crystal; space group; system; method; result; lab value
SnSi3C2Ge2; Cm; +1% biaxial strain in the (010) plane; PBE; volume 16.7 Å³/atom; -
3C-GeC; -; -; PBE; "lattice constant a 4.607 Å; density 5.749 g/cm³; mean distance to the nearest neighbour 1.995 Å; shortest distance from C to its first shell of neighbours 1.995 Å; longest distance from C to its first shell of neighbours 1.995 Å"; -
hexagonal MnNBr; P-6m2; in the unit cell of ReNBr; r²SCAN; magnetic moment 1.20 μB/atom; -
trigonal Ga2AlIn3P3As3; P31m; biaxial ε∥ = +0.5%, (0001) plane; HSEsol; calculated smallest direct gap 0.579 eV; -
Hg2CdTe3; P3m1; -; PBEsol; bulk modulus 42 GPa; -
K2BaGeO4; I-4; -; SevenNet-0 (machine-learned potential); formation energy -2.00 eV/atom; -
cubic AlN; F-43m; -; r²SCAN; volume 10.4 Å³/atom; AlN (P63mc): volume = 10.43 Å³/atom (diffraction)
cubic SnNi; Pm-3m; -; LDA; "elastic constant C44 6.29 GPa; Poisson's ratio (Hill average) 0.462; longitudinal speed of sound in a polycrystal 4.094 km/s; transverse speed of sound in a polycrystal 1.087 km/s; elastic Debye temperature 149.2 K"; -